CTi$_4$ (I4$_1$/amd, No. 141); HSE03+SOC; near-Fermi-level density of states (DOS, window half-width ≈ 0.2 eV): 0.819 states/eV per atom
V6IrGa (Pm-3); DFT (PBEsol); near-Fermi-level density of states (DOS, window half-width ≈ 0.2 eV): 0.951 states/eV per atom; G$_{VRH}$: 103.3 GPa; E$_{Hill}$: 268.2 GPa; stiffness matrix element C11: 389.2 GPa; stiffness matrix element C12: 137.7 GPa; stiffness matrix element C44: 90.51 GPa
platinum, uniaxially strained by +3% along [001], zero transverse strain; SCAN; near-Fermi-level density of states (DOS, window half-width ≈ 0.2 eV): 1.672 states/eV per atom; mean carrier speed at the Fermi energy: 4.527 10⁵ m/s; orientationally averaged unscreened plasma frequency: 9.041 eV; intraband plasma frequency ω$_p$ (E ∥ ab): 9.062 eV; Drude plasma frequency for light polarized along c: 8.999 eV; (ρλ)_avg over directions: 3.620 10⁻¹⁶ Ω m² [experimental value: unstrained Pt (Fm-3m): plasma energy = 5.15 eV (Drude fit by eye to infrared optical constants), plasma energy = 5.1 eV]
Ca$_5$Mg (P$\bar{6}$2m, No. 189); DFT (r2SCAN) (remark: doubtful: the average over energy may be far from the value at the Fermi level itself, and can even change the other way); near-Fermi-level density of states (DOS, window half-width ≈ 0.2 eV): 0.939 states/eV per atom
CuTiW (P4/nmm, No. 129), +2.4% (110) biaxial strain; hybrid DFT (HSE06); near-Fermi-level density of states (DOS, window half-width ≈ 0.2 eV): 0.406 states/eV per atom
V8Rh (I4/mmm); DFT (LDA); near-Fermi-level density of states (DOS, window half-width ≈ 0.2 eV): 1.150 states/eV per atom
NiVP2 (P63/mmc); hybrid DFT (HSE06); near-Fermi-level density of states (DOS, window half-width ≈ 0.2 eV): 0.304 states/eV per atom
NbPd$_6$Sb (P4/mmm, No. 123); DFT (PBEsol); near-Fermi-level density of states (DOS, window half-width ≈ 0.2 eV): 0.621 states/eV per atom; G$_{VRH}$: 70.46 GPa; E$_{Hill}$: 188.6 GPa; stiffness matrix element C11: 277.5 GPa; stiffness matrix element C12: 134.9 GPa; stiffness matrix element C13: 162.4 GPa
NbV$_4$W (F$\bar{4}$3m, No. 216); OFR2; near-Fermi-level density of states (DOS, window half-width ≈ 0.2 eV): 0.489 states/eV per atom
Ge$_2$Si$_4$V$_2$W (C222, No. 21); DFT (PBEsol); near-Fermi-level density of states (DOS, window half-width ≈ 0.2 eV): 0.450 states/eV per atom; G$_{VRH}$: 148.1 GPa; E$_{Hill}$: 352.0 GPa; polycrystalline Poisson's ratio ν (Hill average): 0.189; longitudinal sound velocity v$_l$ (polycrystalline): 7.168 km s⁻¹; polycrystalline shear wave velocity: 4.440 km s⁻¹
Al$_4$CuIr (C2/m, No. 12); DFT (PBEsol); near-Fermi-level density of states (DOS, window half-width ≈ 0.2 eV): 0.292 states/eV per atom; G$_{VRH}$: 57.28 GPa; E$_{Hill}$: 151.6 GPa; orientationally averaged unscreened plasma frequency: 4.986 eV; (ρλ)_avg over directions: 14.62 10⁻¹⁶ Ω m²; polycrystalline Poisson's ratio ν (Hill average): 0.323
AlAu$_4$Ti (Cmmm, No. 65); optB86b-vdW; near-Fermi-level density of states (DOS, window half-width ≈ 0.2 eV): 0.307 states/eV per atom
AuPtRhSc (Pmmm, No. 47); DFT (PBEsol); near-Fermi-level density of states (DOS, window half-width ≈ 0.2 eV): 0.799 states/eV per atom; mean carrier speed at the Fermi energy: 3.274 10⁵ m/s; G$_{VRH}$: 90.82 GPa; E$_{Hill}$: 236.3 GPa; polycrystalline Poisson's ratio ν (Hill average): 0.301; longitudinal sound velocity v$_l$ (polycrystalline): 4.715 km s⁻¹
RbCsPb2As2 (C2/m); optB88-vdW; near-Fermi-level density of states (DOS, window half-width ≈ 0.2 eV): 0.060 states/eV per atom
Ag$_2$Al$_2$La (I4/mmm, No. 139), uniaxially strained by +3% along [110], zero transverse strain; DFT (PBEsol); near-Fermi-level density of states (DOS, window half-width ≈ 0.2 eV): 0.624 states/eV per atom; energy difference ΔE with respect to the unstrained lattice: 6.206 meV per atom; applied uniaxial stress (σ > 0 for tension): 3.087 GPa
HfOSc$_2$ (P6$_3$/mmc, No. 194); DFT (LDA); near-Fermi-level density of states (DOS, window half-width ≈ 0.2 eV): 0.776 states/eV per atom